Crystal & Space group & System & Theory & Remark & Result & measured \\
\hline
Ga3AsTe2Se & Cm, no. 8 & - & r2SCAN+rVV10 & - & calculated minimum direct energy gap 0.13 eV & - \\
UIrGe2 & Immm, no. 71 & (1 0 5) face & r2SCAN meta-GGA & - & ΔE_H2O* (r2SCAN) -0.84 eV; ΔE_NH3* (r2SCAN) -1.13 eV; r²SCAN relative adsorption energy ΔΔE_ads(H2O − NH3) 0.286 eV & - \\
MgTeO4 & P21/c, no. 14 & - & HSEsol & - & calculated minimum direct energy gap 3.55 eV; calculated electronic band gap E_g with SOC included 3.56 eV; D_calc 5.50 g cm⁻³; formation energy with respect to competing phases -51 meV/atom & - \\
Ti3GeC2 & P63/mmc, no. 194 & (10-10) face & r2SCAN meta-GGA & on (10−10), with the saddle 0.34 eV below the gas & r2SCAN activation energy for H2O dissociation from the gas phase 0.00 eV & - \\
BiPtSe & P213, no. 198 & - & r2SCAN+rVV10 & - & total magnetic moment per atom 0.00 Bohr magnetons per atom & - \\
RbScO2 & R-3m, no. 166 & (0001) face & r2SCAN+rVV10 & - & surface energy per unit area 0.80 J/m^2 & - \\
Cu2GeO3 & Cc, no. 9 & - & r2SCAN meta-GGA & - & formation energy per atom -0.98 eV/atom & - \\
LaMgNi2Ge2 & P-3m1, no. 164 & - & r2SCAN meta-GGA & - & lowest antisite pair formation energy 1.11 eV & - \\
Co5Os11 & P4/mmm, no. 123 & - & r2SCAN meta-GGA & - & lowest antisite pair formation energy -0.25 eV & - \\
NaLaOsH6 & F-43m, no. 216 & - & HSE06 hybrid DFT & - & calculated minimum direct energy gap 3.94 eV & - \\
LiGe2N3 & Cmc21 & - & G₀W₀@r2SCAN (with r2SCAN's spin-orbit coupling added) & - & calculated minimum direct band gap (G0W0+SOC) 4.78 eV; calculated E_g,dir − E_g (G0W0+SOC) 0.00 eV & - \\
TbFeSi & P4/nmm, no. 129 & - & r2SCAN+rVV10 & - & mean atomic volume 18.0 Å3/atom & - \\
3R-TaSe2 & - & - & r2SCAN+rVV10 & - & formation energy per atom -0.94 eV/atom & - \\
Ba4Hf3O10 & I4/mmm & - & r2SCAN meta-GGA & - & depth of the in-gap state of the self-trapped hole 1.45 eV; STH binding energy 0.47 eV; depth of the small hole polaron state localised on oxygen 1.45 eV & - \\
Mg4Cd8Zn4Te15S & P1, no. 1 & - & HSEsol & - & formation energy per atom -0.68 eV/atom & - \\
Hg2GeSiAs4 & I-4, no. 82 & - & r2SCAN+rVV10 & - & crystal elongation from the Wulff construction 1.02; particle flatness (Wulff model) 1; surface area fraction of the dominant form on the equilibrium crystal shape 23 %; weighted surface energy γ̄ (Wulff shape) 0.67 J/m^2; formation energy of a 5-nanometer particle 0.112 eV/atom; equilibrium morphology sphericity 0.97 & - \\
Ti5Al11 & P4mm, no. 99 & (1 1 4) face & r2SCAN meta-GGA & on the second side of (114), with the saddle 1.23 eV below the gas & r2SCAN activation energy for N2 dissociation from the gas phase 0.00 eV & - \\
Cs4Sb2O5 & Cm & (010) surface & HSE06, as a correction to r2SCAN+rVV10 & - & ionisation energy calculated with HSE06 5.31 eV; hybrid-functional (HSE06) electron affinity at the most stable facet 1.51 eV & - \\
CdGa4Sb4Se & R3m, no. 160 & - & HSE06 hybrid DFT & - & total magnetic moment per atom 0.00 Bohr magnetons per atom & - \\
orthorhombic PdSi & - & - & DFT-LDA & - & mean atomic volume 14.2 Å3/atom & volume = 14.65 Å³/atom (diffraction) \\
Sc2MgIr3 & Cmmm, no. 65 & - & r2SCAN meta-GGA & - & bulk modulus B_0 172 GPa & - \\
Ag8BiTe6 & R-3 & - & r2SCAN+rVV10 & - & calculated band gap E_g 0.00 eV & - \\
double perovskite Sr2GdRuO6 & - & neutral V_O defect & r2SCAN meta-GGA & - & vacancy-induced Δμ_tot 1.17 μ_B & - \\
Cd2SnGeP4 & I-4, no. 82 & - & r2SCAN meta-GGA & - & D_calc 4.68 g cm⁻³; formation energy with respect to competing phases 4 meV/atom; cohesive energy (E_coh) 3.02 eV/atom & - \\
ordered Hg0.75Cd0.25Te & P-43m, no. 215 & (3 1 0) face & r2SCAN+rVV10 & - & surface energy per unit area 0.35 J/m^2 & - \\
hexagonal MoP & - & (30-31) face & r2SCAN+rVV10 & - & surface energy per unit area 2.60 J/m^2 & - \\
Ti3Se & Cmcm, no. 63 & S_i defect & r2SCAN meta-GGA & - & binding energy (BE) of one additional S atom 1.95 eV; V(host + one S atom) − V(host) 15.6 Å3; difference in total cell magnetic moment (with minus without one interstitial S atom) 0.00 μ_B & - \\
ilmenite-type MgSnO3 & R-3, no. 148 & - & r2SCAN meta-GGA & - & weighted surface energy γ̄ (Wulff shape) 1.39 J/m^2; surface area fraction of the dominant form on the equilibrium crystal shape 29 %; particle flatness (Wulff model) 1.56; crystal elongation from the Wulff construction 1; equilibrium morphology sphericity 0.92; formation energy of a 5-nanometer particle -2.181 eV/atom & - \\
Ba3Ta2O8 & R-3m, no. 166 & (01-12) face & r2SCAN meta-GGA & - & surface energy per unit area 0.64 J/m^2 & - \\
ZnBe2Se3 & Cc & - & DD-r2SCANH with spin-orbit coupling & - & bandgap difference (lowest direct − fundamental, DD-r2SCANH) 0.42 eV & - \\
CrB-type YSi & - & (0 1 0) face & RPBE & - & DFT-RPBE adsorption energy E_ad of molecularly adsorbed NH3 -0.65 eV & - \\
Nb3Pd & Cmmm, no. 65 & (0 0 1) face & r2SCAN meta-GGA & - & surface energy per unit area 1.88 J/m^2 & - \\